First-principles data

Formula & Space group & Case & Functional & Remark & Result & lab value \\
\hline
LaNaO$_6$Zr$_2$ & P4/mmm, no. 123 & under an applied pressure of 4 GPa & DFT-PBE & - & ΔV/V -2.406 % & - \\
fluorite CdF2 & Fm-3m & - & MACE-MPA-0 (machine-learned potential) & - & V/N 13.8 Å³ per atom & volume 13.03 Å³/atom (diffraction) \\
CSiZr$_4$ & Imma, no. 74 & - & DFT-PBEsol & - & lattice parameter along the a axis 6.761 Å; length of lattice vector b 7.021 Å; unit-cell parameter c 9.878 Å; ρ$_{calc}$ 5.736 g cm⁻³; mean NN distance 2.343 Å; shortest Si–neighbor distance in the first coordination shell 2.547 Å & - \\
lutetium tantalate (LuTaO$_4$) & P$\bar{4}$m2, no. 115 & - & DFT-PBE & - & lowest ω$_{opt}$(Γ) (< 0 if imaginary) -165.7 1/cm & - \\
BaLi$_2$ & P6/mmm, no. 191 & - & PBE+D3(BJ) & - & heat of formation 0.08 eV/atom & - \\
AgAu & Pm$\bar{3}$m, no. 221 & - & DFT-PBE & - & V/N 18.0 Å³ per atom & - \\
AsBaCaLuO$_6$ & P4$_2$/mmc, no. 131 & - & MACE-MPA-0 (machine-learned potential) & - & heat of formation -2.74 eV/atom & - \\
Bi$_2$InSbTe$_6$ & - & 2D slab, +1.5% in-plane biaxial strain & HSE03 & doubtful & EA 4.86 eV & - \\
SiSn$_5$ & P3m1, no. 156 & - & DFT-PBE & doubtful & density of states within about 0.2 eV of the Fermi energy 0.073 states/eV per atom & - \\
infinite-layer CuO$_2$Sr & - & - & MACE-MPA-0 (machine-learned potential) & - & V/N 13.6 Å³ per atom & - \\
MoO$_{12}$Te$_3$ & Cmmm, no. 65 & - & PET-OMat-S (machine-learned potential) & - & lowest ω$_{opt}$(Γ) (< 0 if imaginary) -315.2 1/cm & - \\
ruthenium nitride (RuN) & F$\bar{4}$3m, no. 216 & - & DFT-PBEsol & - & density of states within about 0.2 eV of the Fermi energy 0.618 states/eV per atom; mean carrier speed at the Fermi energy 4.512 10⁵ m/s & - \\